{"compound": "tetragonal O₅Se₂Si₂Y₂", "space_group": "I4/mmm, #139", "system": "at 4 GPa", "method": "PBEsol", "remark": "without LO-TO splitting", "top zone-centre optical mode [1/cm]": 1195}
{"compound": "rhombohedral ordered PbS₀.₅Se₀.₅", "space_group": "R-3m, #166", "system": "at 4.5 GPa", "method": "PBEsol", "remark": "without LO-TO splitting", "top zone-centre optical mode [1/cm]": 209}
{"compound": "orthorhombic InN₂Y", "space_group": "Cmmm, #65", "method": "PBEsol", "remark": "without LO-TO splitting", "top zone-centre optical mode [1/cm]": 541}
{"compound": "monoclinic ordered Hf₀.₃₇₅Zr₀.₆₂₅Si", "space_group": "Pm, #6", "method": "PET-MAD-S 1.6 (machine-learned potential)", "remark": "without LO-TO splitting", "top zone-centre optical mode [1/cm]": 405}
{"compound": "triclinic GeO₈Si₂Zr", "space_group": "P-1, #2", "method": "rigid-ion Morse (force field)", "remark": "without LO-TO splitting", "top zone-centre optical mode [1/cm]": 998}
{"compound": "K4BiPO5", "space_group": "Amm2", "method": "PBEsol+D3", "remark": "without LO-TO splitting", "top zone-centre optical mode [1/cm]": 999}
{"compound": "orthorhombic scandium tantalate", "space_group": "Cmmm, #65", "method": "PBEsol", "remark": "without LO-TO splitting", "top zone-centre optical mode [1/cm]": 813}
{"compound": "trigonal C₆HfSi₃V₂", "space_group": "P31m, #157", "method": "MACE-MPA-0 (machine-learned potential)", "remark": "without LO-TO splitting", "top zone-centre optical mode [1/cm]": 663}
{"compound": "tetragonal silicon disulfide", "system": "(001)-plane biaxial strain: +1.5%", "measured": "unstrained SiS2 (bulk chain structure of edge-sharing tetrahedra, Ibam): highest zone-centre phonon 630 cm⁻¹ (Raman)", "method": "PBE+D3(BJ)", "remark": "without LO-TO splitting", "top zone-centre optical mode [1/cm]": 549}
{"compound": "CdI2-type nickel dioxide", "system": "(0001)-plane biaxial strain: +1.5%", "method": "PBE+D3(BJ)", "remark": "without LO-TO splitting", "top zone-centre optical mode [1/cm]": 613}
{"compound": "orthorhombic calcium chloride", "space_group": "Pnnm, #58", "method": "WC", "remark": "without LO-TO splitting", "top zone-centre optical mode [1/cm]": 246}
{"compound": "SnSi3", "space_group": "P3m1", "method": "LDA", "remark": "without LO-TO splitting", "top zone-centre optical mode [1/cm]": 484}
{"compound": "Co3O4", "space_group": "Fd-3m", "measured": "highest zone-centre phonon 690 cm⁻¹ (roughly, at room temperature, by Raman scattering, on a polycrystal)", "method": "PBE", "remark": "doubtful; without LO-TO splitting", "top zone-centre optical mode [1/cm]": 610}
{"compound": "cubic AgCdMg₂", "space_group": "Fm-3m, #225", "system": "at 8 GPa", "method": "r2SCAN", "remark": "without LO-TO splitting", "top zone-centre optical mode [1/cm]": 268}
{"compound": "marcasite-type ruthenium diarsenide", "system": "(001)-plane biaxial strain: +2.4%", "method": "PBEsol", "remark": "without LO-TO splitting", "top zone-centre optical mode [1/cm]": 283}
{"compound": "tetragonal NbRu", "system": "-1% uniaxial deformation along [110]", "method": "SevenNet-0 (machine-learned potential)", "remark": "without LO-TO splitting", "top zone-centre optical mode [1/cm]": 57}
{"compound": "tetragonal SrTiO3", "space_group": "I4/mcm", "system": "-1.2% biaxial strain in the (001) plane", "measured": "unstrained SrTiO3 (cubic perovskite, Pm-3m): highest zone-centre phonon 546 cm⁻¹ (earlier experimental reports)", "method": "PBE", "remark": "without LO-TO splitting", "top zone-centre optical mode [1/cm]": 802}
{"compound": "tetragonal ordered Al₀.₅Ga₀.₅Sb", "space_group": "P4/mmm, #123", "method": "SevenNet-l3i5 (machine-learned potential)", "remark": "without LO-TO splitting", "top zone-centre optical mode [1/cm]": 172}
{"compound": "hexagonal AlBNP", "space_group": "P-6m2, #187", "system": "(0001)-plane biaxial strain: +0.75%", "method": "PBE+D3(BJ)", "remark": "without LO-TO splitting", "top zone-centre optical mode [1/cm]": 994}
{"compound": "YSiGeNbO8", "space_group": "I-4m2", "method": "LDA", "remark": "without LO-TO splitting", "top zone-centre optical mode [1/cm]": 1045}
{"compound": "B1 barium sulfide", "measured": "highest zone-centre phonon 150 cm⁻¹ (infrared reflection TO mode)", "method": "LDA", "remark": "without LO-TO splitting", "top zone-centre optical mode [1/cm]": 153}
{"compound": "orthorhombic ordered Hg₀.₅Zn₀.₅S₀.₅Te₀.₅", "space_group": "Pmm2, #25", "system": "(001)-plane biaxial strain: -0.8%", "method": "PBE", "remark": "without LO-TO splitting", "top zone-centre optical mode [1/cm]": 227}
{"compound": "cubic rubidium selenide", "space_group": "Fm-3m, #225", "system": "same cell size and shape as Rb₂S", "method": "LAK", "remark": "without LO-TO splitting", "top zone-centre optical mode [1/cm]": 130}
{"compound": "titanium nitride", "system": "+1.5% uniaxial deformation along [001]", "method": "PBEsol", "remark": "without LO-TO splitting", "top zone-centre optical mode [1/cm]": 541}